Computed values

compound	symmetry	system	method	remark	result	experiment
full-Heusler LuPd2Sn	-	-	LDA	-	average volume per atom 17.7 Å^3/atom	volume = 18.34 Å³/atom (diffraction)
Na2HgSnS3Te	Cm	-	r2SCAN	-	⟨dNN⟩ (Na site, 4-fold coordination) 2.873 Å	-
SrCaAu2Zn	Imm2	-1% [001] uniaxial strain	r2SCAN	-	average volume per atom 24.4 Å^3/atom	-
Co3PtMn4	Im-3m	-	r2SCAN	-	heat of formation -0.27 eV atom⁻¹	-
MoZnSb	I4mm	-	PBEsol	-	min. optical phonon freq. at Γ (imag. as negative) 157.4 cm^-1; phonon-limited basal-plane resistivity at room temperature 51.84 uOhm cm; 300 K lattice-scattering resistivity along c 79.25 uOhm cm; total EPC strength λ 0.511; electron mean free path at room temperature 2.497 nm	-
BaMg6In2	P4/mmm	-	r2SCAN	-	average volume per atom 26.5 Å^3/atom	-
NbIrCo	P63/mmc	+2.4% uniaxial strain along [11-20]	HSE06	-	density of states within about 0.2 eV of the Fermi energy 0.512 states/eV per atom; ΔE vs. the undeformed cell 8.762 meV/atom; longitudinal stress in uniaxial tension (+) or compression (−) 8.625 GPa	-
Li3Ga	Fm-3m	(110)-plane biaxial strain: -1.2%	PBEsol	-	average volume per atom 15.3 Å^3/atom	-
Cs2BaH4	I4/mmm	-	PBEsol	-	effective mass of electrons 0.71 mₑ	-
Pb2SeTe	R-3m	+3% biaxial strain in the (0001) plane, other dimensions held	r2SCAN	-	mean distance to the closest neighbouring atom 3.224 Å; shortest Te nearest-neighbour distance 3.305 Å; maximum first-shell Te–neighbour separation r_max 3.310 Å	-
Ge2BiSbSe5	Cm	-1% [100] uniaxial strain	HSE06	-	calculated VBM–CBM gap 0.31 eV	-
YAgOSe	R-3m	-	PBEsol	-	heat of formation -1.92 eV atom⁻¹	-
NbSbP2O10	P4mm	(001)-plane biaxial strain: -0.8%	r2SCAN	-	static dielectric constant κ 10.9	-
CuAu-ordered GaAlN2	-	sheared by +3.38% between the [100] and [001] axes	HSEsol	-	calculated VBM–CBM gap 4.05 eV	-
Ac2SH4	R-3m	-	TM	-	effective mass of electrons 0.60 mₑ	-
Ti3Cu	Pm-3n	-	r2SCAN	-	heat of formation -0.05 eV atom⁻¹	-
Ca2LaYZn2	Pm	-	LDA	doubtful: it includes the strain energy of another functional's geometry	ΔE_mix vs. I4mm CaLaZn and I4mm CaYZn 13.41 meV/atom	-
Au2AgZn	P4/mmm	-	PET-MAD-S 1.6 (machine-learned potential)	-	min. optical phonon freq. at Γ (imag. as negative) 56.05 cm^-1	-
ZrIr2Zn	P4/mmm	(110)-plane biaxial strain: +0.75%	r2SCAN	-	a-axis lattice constant 4.175 Å; c lattice constant 3.592 Å; theoretical density 14.35 g/cm^3; mean distance to the closest neighbouring atom 2.754 Å; shortest Zr nearest-neighbour distance 2.754 Å; maximum first-shell Zr–neighbour separation r_max 2.972 Å	-
Ga4As2BiP	I-4	(110)-plane biaxial strain: -0.8%	r2SCAN	-	ΔE vs. the undeformed cell 1.411 meV/atom; average in-plane stress (tensile positive) -1.185 GPa	-
Au3SbSe4	I-42m	-	LAK	-	calculated VBM–CBM gap 0.00 eV	-
hexagonal ZrO	-	+1.6% [1-100] uniaxial strain	HSE12	without LO-TO splitting	highest Γ-point phonon frequency 530 cm^-1	-
ScF3	Pm-3m	-	HISS	-	calculated Eg (direct) 10.60 eV	-
K4PtP2S8	P-1	-	PBEsol	doubtful	orientationally averaged effective hole mass (harmonic average) 2.796 mₑ	-